Simulation summary

hexagonal zinc monosulfide, -1.5% (11-20) biaxial strain / GGA-PBEsol (remark: without LO-TO splitting) / top optical phonon 349 cm-1; vs lab value: unstrained ZnS (F-43m): highest zone-centre phonon 276.9 cm⁻¹ (inelastic neutron scattering at room temperature)